Within DFT (PBEsol), Nb2W6Mo3 (space group C2/m) (remark: without LO-TO splitting) is found to have a highest Γ-point phonon frequency of 260 cm-1.

The (10-10) surface plane of MoHfSi (space group P-62m) (12.1 Å thick layer) was studied in HSE06 hybrid DFT, where its computed VBM–CBM gap equals 0.00 eV.

A neutral missing tin atom (v(Sn)) (site 7 of 7) in Sn7Ge9 (space group P3m1) (48-atom cell, Ge-rich growth conditions) was studied in PET-OMat-S (machine-learned potential), where its E_f equals 1.82 eV.

Within r2SCAN+rVV10, a germanium atom occupying an aluminum lattice site (Ge(Al)) (site 2 of 2) in Al2GaSc2N5 (space group R3m) (on 1 of 8 sublattice sites) is found to have an energy of substitution of 4.22 eV.

Within r2SCAN+SOC, the (100) surface of TiZnBi (space group I4/mmm) (12.5 Å film) is found to have a work function φ of 3.93 eV.

Within HSEsol, the (110) surface plane of Sn2Ag8Mg (space group C2/m) (7.9 Å thick layer) (remark: doubtful: it includes the strain energy of another functional's geometry) is found to have a γ_surf of 1.06 J/m^2.

Within optB88-vdW, a sheet of SnHfSe3 (space group P21/m) (1 layer) is found to have an E_form of -0.95 eV per atom.

Within DFT (PBEsol), the (10-10) surface of Y3Rh2PdIn3 (space group P-62m) (19.4 Å film) is found to have a γ_surf of 1.43 J/m^2.

Within BEEF-vdW, a tantalum atom occupying an yttrium lattice site (Ta(Y)) in AlY3O (space group Pm-3m) (on 1 of 24 sublattice sites) (remark: doubtful) is found to have an energy of substitution of 2.26 eV.

Neutral calcium on the rubidium site (Ca(Rb)) in NiCaRb2F6 (space group Fm-3m) (simulation box of 30 atoms) was studied in HSE06 hybrid DFT, where its computed max. energy gap near EF equals 2.913 eV, its computed E_LUMO − E_HOMO equals 0.000 eV, its net spin magnetic moment per cell equals 5 μB and its maximum local spin moment equals 1.805 μB.

Within SevenNet-0 (machine-learned potential), Ti5Fe4Rh (space group P4/mmm) (remark: without LO-TO splitting) is found to have a highest Γ-point phonon frequency of 287 cm-1.

Within BLYP+U, Nb substituting for Sn in ilmenite-type ZnSnO3 (space group R-3) (1 in 8) is found to have a computed max. energy gap near EF of 2.094 eV and a computed E_LUMO − E_HOMO of 0.000 eV. Experimentally, undoped ZnSnO3 (R-3) has a band gap of 3.7 eV (powder, optical absorption).

The (010) surface plane of In2AuPt2La3Mg (space group Amm2) (13.2 Å thick layer) was studied in DFT (PBEsol), where its near-Fermi-level density of states (DOS, window half-width ≈ 0.2 eV) equals 0.740 states/eV per atom.

Within HISS, a neutral missing titanium atom (v(Ti)) (6-fold site) in ZnTi3C2 MAX phase (simulation box of 48 atoms) is found to have a near-Fermi-level density of states (DOS, window half-width ≈ 0.4 eV) of 0.336 states/eV per atom.

A palladium atom occupying an antimony lattice site (Pd(Sb)) (3-fold site) in stibnite (diantimony trisulfide) (on 1 of 16 sublattice sites) was studied in r2SCAN meta-GGA (remark: doubtful: the moment doesn't fit the electron count, so bands are partly filled on this k-mesh), where its net spin magnetic moment per cell equals 0.810 μB and its maximum local spin moment equals 0.088 μB.

Within DFT (PBEsol), a neutral missing magnesium atom (v(Mg)) in Au9MnMg2 (space group P4/mmm) (simulation box of 24 atoms) is found to have a near-Fermi-level density of states (DOS, window half-width ≈ 0.4 eV) of 0.388 states/eV per atom, a spin polarisation of the electronic states near the Fermi level of -20.60 %, a net spin magnetic moment per cell of 9.089 μB and a maximum local spin moment of 4.253 μB.

Se substituting for P (next to 2 Al and 2 In) in In4Al2N3P3 (space group Cm) (1 in 9) was studied in SevenNet-l3i5 (machine-learned potential), where its energy of substitution equals -0.85 eV.

A zirconium atom occupying a calcium lattice site (Zr(Ca)) in Sn4Cu3AgCa2 (space group C222) (on 1 of 6 sublattice sites) was studied in v2-sregTM, where its near-Fermi-level density of states (DOS, window half-width ≈ 0.4 eV) equals 0.369 states/eV per atom.

The (110) surface plane of Co2MnTa (space group Fm-3m) (8.3 Å thick layer) was studied in DFT (PBEsol), where its γ_surf equals 2.53 J/m^2.

The (101) surface of Mg2Y3 (space group P4/mmm) (10.9 Å film) was studied in DFT (PBEsol), where its γ_surf equals 1.06 J/m^2.

Within HSE03, the (10-10) surface plane of Ni2Ti (space group P63/mmc) (4.1 Å thick layer) is found to have a computed VBM–CBM gap of 0.00 eV.

Within HISS, the (10-10) surface of TiNi3Zn2 (space group P-3m1) (3.5 Å film) is found to have a work function φ of 3.50 eV.

Within HSE06 hybrid DFT, the (100) surface of Ti6CoCu (space group I4/mmm) (6.3 Å film) is found to have a computed VBM–CBM gap of 0.00 eV.

Within rev-vdW-DF2, a neutral missing palladium atom (v(Pd)) (8-fold site) in Bi2Pd4Sr3Sb2 (space group P-3m1) (44-atom host supercell, chemical potentials taken from the elemental phases) (remark: doubtful: it includes the strain energy of another functional's geometry) is found to have an E_f of 0.30 eV.

A molybdenum atom occupying a titanium lattice site (Mo(Ti)) in titanium trisulphide (space group P21/m) (on 1 of 8 sublattice sites) was studied in HSE06+D3(BJ), where its computed max. energy gap near EF equals 0.858 eV and its computed E_LUMO − E_HOMO equals 0.858 eV. Experiment gives undoped TiS3 (P21/m) an optical gap of 1.0 eV (rounded literature value).

Within HISS+SOC, ScSe2 (space group P-1) is found to have a computed VBM–CBM gap of 2.05 eV.

Within rev-vdW-DF2, a neutral missing bromine atom (v(Br)) (4-fold site) in LiKBr2 (space group Cmcm) (simulation box of 32 atoms) is found to have a net spin magnetic moment per cell of 1.001 μB and a maximum local spin moment of 0.032 μB.

A neutral missing oxygen atom (v(O)) (site 2 of 3) in beta-dinickel diphosphate (simulation box of 33 atoms) was studied in DFT (PBEsol) (remark: not the ground state), where its net spin magnetic moment per cell equals 12 μB and its maximum local spin moment equals 1.632 μB.

Within rVV10, ZrOTe (space group P4/nmm) is found to have a computed VBM–CBM gap of 0.59 eV.

A lead atom occupying an yttrium lattice site (Pb(Y)) (site 2 of 2) in YGd3O6 (space group R-3) (on 1 of 4 sublattice sites) was studied in r2SCAN meta-GGA, where its energy of substitution equals 7.78 eV.

In2AgYb (space group Cmcm) was studied in r2SCAN meta-GGA (remark: doubtful: two programs disagree under PBEsol), where its b lattice parameter equals 10.86 Å and its cell parameter along the c axis equals 7.460 Å.

Within vdW-DF2, the (001) surface of Cs2PuO2Cl4 (space group C2/m) (17.7 Å film) (remark: doubtful: it includes the strain energy of another functional's geometry) is found to have a γ_surf of 0.14 J/m^2.